Calculated properties

When the barium lanthanum ruthenium oxide Ba₂LaRuO₆ (R3̄, rhombohedral) (-0.75% biaxial strain parallel to (0001)) is calculated with hybrid DFT (HSE06) (remark: not the ground state; without LO-TO splitting), the highest optical phonon frequency at Γ is 768 1/cm.

We ran PBEsol0 on the sodium thallium niobium oxide Na₂TlNbO₄ (I4̄2m, tetragonal) (-3% biaxial strain parallel to (001)) and found that its computed band gap is 5.0 eV.

When ordered In₀.₂Ga₀.₈P₀.₆Sb₀.₄ (R3m, rhombohedral) is calculated with DFT (PBEsol), the volume per atom is 24 Å3/atom.

We ran mBJ on the barium lanthanum niobium oxide Ba₂LaNbO₆ (C2/m, monoclinic) and found that its computed minimum vertical band gap is 4.177 eV.

When NaPt2Te3 (R-3m) is calculated with DFT (r2SCAN), the lowest zone-center optical phonon frequency (negative if imaginary) is 51.07 1/cm.

When NaAgLiSb (P63mc) is calculated with DFT (r2SCAN), the ΔH_f is -0.4 eV/atom.

We ran DFT (r2SCAN) on BeCdSn2P4 (I-4) and found that its theoretical density is 4.445 g cm⁻³, its mean nearest-neighbour distance is 2.335 Å, its unit-cell edge length a is 5.638 Å, its c lattice constant is 11.35 Å and its Sn-site bond length averaged over the 4 nearest neighbours is 2.526 Å.

We ran GW (G0W0@HSE06) on the iridium tantalum oxide IrTaO₄ (I4₁md, tetragonal) and found that its computed minimum vertical band gap is 2.729 eV.

When ordered AlP₀.₅Sb₀.₅ (P4̄m2, tetragonal) (+2% biaxial strain parallel to (110)) is calculated with DFT (r2SCAN), the elastic strain energy is 6.529 meV atom⁻¹ and the average in-plane normal stress (+ tensile, − compressive) is 2.078 GPa.

We ran hybrid DFT (HSE06) on In₂Al₄P₃As₃ (P3m1, trigonal) and found that its computed band gap is 1.4 eV.

When ZnN6 (C2) (-2.4% biaxial strain in the (001) plane, other dimensions held) is calculated with hybrid DFT (HSE06), the computed minimum vertical band gap is 4.814 eV.

We ran DFT (LDA) on the scandium vanadium oxide ScVO₄ (Cmcm, orthorhombic) and found that its relative energy vs. the I41/a polymorph is 34.74 meV atom⁻¹.

When L12 TiPd3 (Pm-3m) (+1.5% biaxial strain in the (111) plane) is calculated with HISS, the volume per atom is 15 Å3/atom. Measurements on unstrained TiPd3 (Pm-3m) find a volume of 13.94 Å³/atom (diffraction).

We ran hybrid DFT (HSE06) on LuN (F-43m) and found that its computed minimum vertical band gap is 3.436 eV. Measurements on LuN (Fm-3m) find a smallest direct gap of 1.55 eV (optical absorption edge).

We ran OFR2 on the Ni-Au-Sn compound NiAuSn₄ (P4/mmm, tetragonal) and found that its density of states within about 0.4 eV of the Fermi energy is 0.457 states/eV per atom.

When zincblende AlP (F4̄3m, cubic) (-3% biaxial strain parallel to (111)) is calculated with DFT (PBEsol), the lowest zone-center optical phonon frequency (negative if imaginary) is 453.0 1/cm, the mean electronic dielectric constant ε_∞ is 8.323, the orientation-averaged phonon thermal conductivity at 300 K is 82.28 W/(m·K), the lattice thermal conductivity κ_⊥ (normal to c) at 300 K is 81.52 W/(m·K), the c-axis phonon thermal conductivity κ_ph at T = 300 K is 83.81 W/(m·K) and the isotropic average of the lattice thermal conductivity tensor at 300 K in the absence of isotopic disorder is 82.28 W/(m·K). When unstrained AlP (F-43m) is measured, the thermal conductivity is 0.9 W/(cm K) (300 K). When unstrained AlP (zinc-blende, F-43m) is measured, the electronic permittivity is 7.5. When unstrained AlP (zincblende, F-43m) is measured, the thermal conductivity is 90 W/(m K) (298 K).